Computed values

Within HSE12s, orthorhombic Fe₄O₅ (space group Cmcm, #63) (remark: not the ground state) is found to have a density of states within about 0.4 eV of the Fermi level of 0.090 states/eV per atom, a spin polarisation near the Fermi level of -100 % and a largest spin moment on one atom of 4.223 μB. Within PBEsol, orthorhombic ordered Zr₀.₇₅Ti₀.₂₅Se (space group Fdd2, #43) (-1.6% biaxial strain parallel to (100)) is found to have a density of states within about 0.4 eV of the Fermi level of 0.460 states/eV per atom, an energy relative to the unstrained cell of 6.797 meV/atom and a mean in-plane stress, positive in tension of -3.659 GPa. Within LDA, hexagonal ReTe₂ (space group P6̄m2, #187) is found to have a density of states within about 0.4 eV of the Fermi level of 0.771 states/eV per atom. Within rev-vdW-DF2, monoclinic Al₃B₃N₅As (space group Cm, #8) is found to have a density of states within about 0.4 eV of the Fermi level of 0.091 states/eV per atom. Within PBEsol, monoclinic IrCo₂AgAl₄ (space group C2/m, #12) (ordered R3̄m structure) is found to have a density of states within about 0.4 eV of the Fermi level of 0.546 states/eV per atom. monoclinic Ba₂FeCu₃Ga₁₀ (space group Cm, #8) (under an applied pressure of 7.5 GPa) was studied in PBEsol, where its density of states within about 0.4 eV of the Fermi level equals 0.367 states/eV per atom. Within PBEsol, Ca2ScPt7P3 (space group I-4m2) is found to have a density of states within about 0.4 eV of the Fermi level of 0.305 states/eV per atom. monoclinic Mg₂ZrTaN₄ (space group P2/m, #10) was studied in r2SCAN+SOC, where its density of states within about 0.4 eV of the Fermi level equals 0.202 states/eV per atom. Within r2SCAN, tetragonal UNi₂B₂C (space group I4/mmm, #139) (uniaxial strain ε = +2.25% along [110]) is found to have a density of states within about 0.4 eV of the Fermi level of 0.770 states/eV per atom and a largest spin moment on one atom of 1.779 μB. orthorhombic Ta₂OsIr₂NiZn₂ (space group C222, #21) was studied in r2SCAN, where its density of states within about 0.4 eV of the Fermi level equals 0.403 states/eV per atom. orthorhombic ordered Zn₃Ga₀.₅Al₀.₅ (space group Amm2, #38) was studied in PBEsol, where its density of states within about 0.4 eV of the Fermi level equals 0.287 states/eV per atom and its energy relative to the P4/mmm order equals -0.547 meV/atom. orthorhombic ZrCoSi (space group Pnma, #62) (+3% equibiaxial strain in (100), other strain components zero) was studied in PBEsol, where its density of states within about 0.4 eV of the Fermi level equals 0.754 states/eV per atom, its energy relative to the unstrained cell equals 33.30 meV/atom and its mean in-plane stress, positive in tension equals 11.49 GPa. tetragonal Hf₃Ti₃Ni₄Zn₂ (space group I4mm, #107) (ordering with I4mm symmetry, 78% of pairs unlike) was studied in r2SCAN, where its density of states within about 0.4 eV of the Fermi level equals 1.085 states/eV per atom and its energy relative to the I4/mmm order with 100% unlike pairs equals 2.442 meV/atom. Within PBEsol, orthorhombic Cr₃CP (space group Cmcm, #63) (spin polarisation off) is found to have a density of states within about 0.4 eV of the Fermi level of 1.019 states/eV per atom and an energy relative to the ferromagnetic start of 0.85 meV per Cr atom. hexagonal ZrMn₆GaPb₅ (space group P6̄m2, #187) was studied in optB88-vdW (remark: not the ground state), where its density of states within about 0.4 eV of the Fermi level equals 0.996 states/eV per atom, its spin polarisation near the Fermi level equals -26.50 % and its largest spin moment on one atom equals 3.165 μB. Within r2SCAN, tetragonal FePd₃ (space group P4/mmm, #123) is found to have a density of states within about 0.4 eV of the Fermi level of 0.844 states/eV per atom, a largest spin moment on one atom of 3.612 μB and an orbital moment of the most magnetic element of 0.052 μB. As measured, FePd3 (ordered AuCu3 type, Pm-3m) has an ordered moment of 2.73 μB (for Fe).